formula	space group	case	lab value	theory	remark	result
ordered AlP$_{0.25}$As$_{0.5}$Sb$_{0.25}$	Aem2, orthorhombic	-	-	DFT-PBE	doubtful	hole effective mass m$_h$* harmonically averaged over directions 0.247 m0
Cd$_2$OS	P4/mmm, tetragonal	ε$_{biax}$ = -1% in the (110) plane	-	PET-OMat-S (machine-learned potential)	-	energy difference ΔE with respect to the unstrained lattice 1.644 meV/atom; half-trace of the in-plane stress tensor (compression negative) -1.536 GPa
CaMn2O3	P21/m	-	-	DFT-r2SCAN	-	highest spin moment of any atom 4.330 Bohr magnetons
ordered Sn$_{1.5}$Ge$_{0.5}$SiN$_4$	Pm, monoclinic	-	-	SevenNet-0 (machine-learned potential)	-	Voigt–Reuss–Hill shear modulus 48.09 GPa; VRH Young's modulus 127.5 GPa
TaSbS5	I4mm	-	-	DFT (LDA)	doubtful: it includes the strain energy of another functional's geometry	formation energy per atom -0.25 eV atom⁻¹
Ru$_3$Sb	Pm-3m, cubic	-	-	SevenNet-l3i5 (machine-learned potential)	-	formation energy per atom 0.10 eV atom⁻¹
Br$_2$Te	P4$_2$/mnm, tetragonal	at 1 gigapascals	-	r²SCAN+D4	doubtful	electron effective mass 0.49 m0
B2 ClRb	-	-	ClRb (Fm-3m): volume 35.63 Å³/atom (diffraction)	SevenNet-0+D3(BJ) (machine-learned potential)	-	average volume per atom 30.3 A^3/atom
L10 AuCu	-	biaxially strained by +1% in the (001) plane, cell otherwise fixed	-	PBE+SOC	doubtful	mean magnitude of the group velocity on the Fermi surface 9.086 10⁵ m/s
diamond-cubic Ge	Fd-3m	-	Poisson's ratio 0.207 (isotropic average of measured elastic constants), microindentation hardness 7.644 GPa, longitudinal speed of sound 5400 m/s, transverse speed of sound 3.2 km/s (cubic), Debye temperature 366 K (cubic, 300 K)	DFT-PBE	-	ν$_H$ 0.204; empirically predicted hardness H$_V$ 6.666 GPa; speed of sound (longitudinal, polycrystalline) 4.861 km/s; isotropic aggregate V$_S$ 2.964 km/s; Debye characteristic temperature from elastic data 337.9 K
AgCl$_2$Cu	P3m1, trigonal	ε$_{biax}$ = +1.2% in the (0001) plane	-	DFT-PBE	-	average volume per atom 23.5 A^3/atom
K$_2$LaLuS$_4$	C2/m, monoclinic	-	-	DFT-PBE	-	computed minimum direct band gap 2.562 eV
ordered Hg$_{0.5}$Zn$_{0.5}$Se	P3m1, trigonal	-	-	PW91	-	formation energy per atom -0.48 eV atom⁻¹
FeNa$_2$O$_4$	Cmcm, orthorhombic	ferromagnetic configuration	-	DFT-r2SCAN	-	highest spin moment of any atom 1.276 Bohr magnetons
Ag	-	uniaxial [001] strain of +2%, laterally clamped	-	SCC-DFTB (tight binding)	-	density of states N(E) averaged over approximately E$_F$ ± 0.2 eV 0.343 states/eV per atom; mean magnitude of the group velocity on the Fermi surface 11.56 10⁵ m/s; energy difference ΔE with respect to the unstrained lattice 2.601 meV/atom; uniaxial normal stress (compression negative) 2.186 GPa
Hf$_4$O$_{16}$Si$_2$SnTi	P-4m2, tetragonal	-	-	DFT (LDA)	-	cell length a 6.616 angstrom; cell parameter along the c axis 6.222 angstrom; volumetric mass density 7.272 g/cm^3; mean nearest-neighbor separation 1.797 angstrom
Fe$_5$OsPt$_2$	Cmmm, orthorhombic	-	-	WC	-	magnetization M 1.54 μB per atom
BiSb	R3m, rhombohedral	-	-	PET-OMat-S (machine-learned potential)	-	lowest q = 0 optical phonon frequency ν$_{opt}$ (minus sign if imaginary) 98.84 cm⁻¹
zinc-blende AlN	-	-	AlN (P63mc): volume 10.43 Å³/atom (diffraction)	MACE-MPA-0 (machine-learned potential)	-	average volume per atom 10.7 A^3/atom
zinc-blende SiGe	F-43m	-	-	DFT-r2SCAN	-	speed of sound (longitudinal, polycrystalline) 6.592 km/s; isotropic aggregate V$_S$ 4.047 km/s; Debye characteristic temperature from elastic data 479.8 K
CoCuNi$_2$	P4mm, tetragonal	-	-	DFT-PBE	-	average volume per atom 11.1 A^3/atom
Au3Cu3Sn2	P-6m2	-	-	DFT-PBE	-	average volume per atom 17.7 A^3/atom
Pb2HfSnO6	Pmm2	-	-	MACE-MPA-0 (machine-learned potential)	without LO-TO splitting	highest-frequency Γ mode without LO–TO splitting 678 cm⁻¹
LuPtTaZn	P4mm, tetragonal	-	-	DFT-r2SCAN	-	formation energy per atom -0.45 eV atom⁻¹
monoclinic Lu2Ni12AsP6	Pm	-	-	DFT-PBE	-	formation energy per atom -0.74 eV atom⁻¹
GeSi4	C2/m	+3% uniaxial strain along [010]	-	GFN1-xTB (tight binding)	doubtful: the gap is so narrow that the bands may be inverted	hole effective mass m$_h$* harmonically averaged over directions 0.282 m0
t-HfO$_2$	-	-	HfO2 (monoclinic, P21/c): formation enthalpy -1144.7 kJ/mol (298 K)	DFT-PBE	doubtful: it includes the strain energy of another functional's geometry	formation energy per atom -3.40 eV atom⁻¹
Cu4Cl3Br	P3m1	-	-	GFN1-xTB (tight binding)	-	hole effective mass m$_h$* harmonically averaged over directions 3.293 m0; Voigt–Reuss–Hill shear modulus 12.16 GPa; VRH Young's modulus 34.07 GPa; c$_{11}$ 73.35 GPa; c$_{12}$ 49.27 GPa
h-BN	-	uniaxial [0001] strain of +1.5%, laterally clamped	BN (hexagonal (h-BN), P63/mmc): smallest direct gap 6.4 eV (film, 300 K, photocurrent spectroscopy)	non-SCC DFTB+LJ (tight binding)	-	computed minimum direct band gap 3.460 eV
CoGeH$_3$	Cmcm, orthorhombic	cell parameters taken from CoSnH$_3$	-	DFT (LDA)	-	density of states N(E) averaged over approximately E$_F$ ± 0.2 eV 0.431 states/eV per atom
LaNbO$_6$Pb$_2$	Pmm2, orthorhombic	-	-	WC	doubtful: it includes the strain energy of another functional's geometry	formation energy per atom -2.34 eV atom⁻¹
FeRhSc	Imma, orthorhombic	biaxially strained by +3% in the (001) plane, cell otherwise fixed	-	DFT-PBE	-	mean nearest-neighbor separation 2.661 angstrom; min. Fe–1NN distance 2.484 angstrom; longest Fe–neighbour distance in the first coordination sphere 2.580 angstrom